{"formula": "Sn2C3Si3", "sg": "Cm, no. 8", "xc": "PET-OMat-S (machine-learned potential)", "cell volume per atom [Å³ per atom]": 15.5}
{"formula": "EuPd2Sn2", "sg": "P4/nmm, no. 129", "xc": "PBE+U", "cell volume per atom [Å³ per atom]": 23.6}
{"formula": "alpha-CsCl", "sg": "Pm-3m", "case": "+0.75% biaxial strain in the (001) plane", "experimental value": "unstrained CsCl (Pm-3m): band gap = 8.0 eV", "xc": "GW (G0W0@LDA)", "computed smallest valence-to-conduction band gap at the same k-point [eV]": 7.766}
{"formula": "CuMnO2", "sg": "P-1, no. 2", "case": "(001) in-plane biaxial strain of +1.5%", "experimental value": "unstrained CuMnO2 (triclinic low-temperature crednerite (C-1 setting), P-1): ordered moment = 3.03 μB (for Mn, 4 K, neutron powder diffraction)", "xc": "GGA-PBEsol", "largest single-site spin moment (m_max) [μ_B]": 3.501, "strain energy Es [meV atom⁻¹]": 2.467, "mean in-plane stress σ∥ (positive = tensile) [GPa]": 2.560}
{"formula": "RuPtGeSi", "sg": "P21, no. 4", "case": "(010) in-plane biaxial strain of -0.75%", "xc": "GGA-PBE", "computed energy band gap [eV]": 0.00}
{"formula": "HfZr2S6", "sg": "P-3m1, no. 164", "case": "under an applied pressure of 2 GPa", "xc": "PET-OMat-S (machine-learned potential)", "cell volume per atom [Å³ per atom]": 18.8}
{"formula": "Sr2WReO6", "sg": "Fm-3m, no. 225", "xc": "MACE-MPA-0 (machine-learned potential)", "cell volume per atom [Å³ per atom]": 13.5}
{"formula": "HfSiTe", "case": "sheet, +1% biaxial strain in its plane", "xc": "SevenNet-0 (machine-learned potential)", "strain energy Es [meV atom⁻¹]": 1.792, "average in-plane stress σ2D (+ tensile, − compressive) [N/m]": 1.262}
{"formula": "BaCaTi2O6", "sg": "P4/mmm, no. 123", "case": "-1.6% [110] uniaxial strain", "xc": "GGA-PBE", "remark": "doubtful", "directional harmonic mean hole mass ⟨1/mh*⟩⁻¹ [mₑ]": 1.278}
{"formula": "Nb6CN2", "sg": "P312", "xc": "LAK", "density of electronic states g(E) within roughly 0.4 eV on either side of the Fermi level [states/eV per atom]": 0.324}
{"formula": "InAlN2", "sg": "R-3m, no. 166", "xc": "GGA-PBEsol", "cell volume per atom [Å³ per atom]": 10.4}
{"formula": "CsRbCl8", "sg": "Pc, no. 7", "xc": "AM05", "remark": "doubtful", "directional harmonic mean hole mass ⟨1/mh*⟩⁻¹ [mₑ]": 4.667}
{"formula": "HfTiO4", "sg": "I-4m2, no. 119", "case": "(001) plane strained biaxially by +2.4%, remaining dimensions unchanged", "xc": "DFT-LDA", "remark": "without LO-TO splitting", "highest Γ-point phonon frequency [cm^-1]": 629}
{"formula": "WMoTe4", "sg": "Pm, no. 6", "xc": "DFT-LDA", "cell volume per atom [Å³ per atom]": 24.7}
{"formula": "ScInN2", "sg": "R3m", "xc": "HSEsol", "computed smallest valence-to-conduction band gap at the same k-point [eV]": 2.159}
{"formula": "MoRu3", "sg": "P63/mmc", "xc": "r²SCAN", "lattice constant a [angstrom]": 5.460, "lattice parameter c [angstrom]": 4.328, "theoretical density [g/cm3]": 11.86, "average nearest-neighbor distance [angstrom]": 2.677, "smallest first-neighbour distance of ruthenium [angstrom]": 2.677, "distance from Ru to its farthest first-shell neighbor [angstrom]": 2.732}
{"formula": "SrLa2P2Cl2", "sg": "Cc, no. 9", "xc": "GGA-PBE", "E_f [eV/atom]": -1.87}
{"formula": "ReTe2", "sg": "Pa-3, no. 205", "case": "(110) in-plane biaxial strain of -0.8%", "xc": "GGA-PBE", "total magnetic moment per atom [Bohr magnetons per atom]": 0.24}
{"formula": "Sb2OSe2", "sg": "P4/nmm", "case": "-3% uniaxial strain along [100]", "xc": "SevenNet-0+D3(BJ) (machine-learned potential)", "strain energy Es [meV atom⁻¹]": 3.182, "uniaxial normal stress (compression negative) [GPa]": -1.538}
{"formula": "Al3PAs2", "sg": "P3m1, no. 156", "xc": "MS2", "E_f [eV/atom]": -0.65}
{"formula": "TaZrC", "sg": "P3m1", "xc": "PET-OMat-S (machine-learned potential)", "bulk modulus B [GPa]": 167}
{"formula": "YLuSi2O7", "sg": "C2", "xc": "r²SCAN", "directional harmonic mean hole mass ⟨1/mh*⟩⁻¹ [mₑ]": 2.748}
{"formula": "CdHgSeTe", "sg": "P3m1, no. 156", "xc": "WC", "computed energy band gap [eV]": 0.00}
{"formula": "MnZrO3", "sg": "R-3", "xc": "rigid-ion Morse (force field)", "cell volume per atom [Å³ per atom]": 12.7}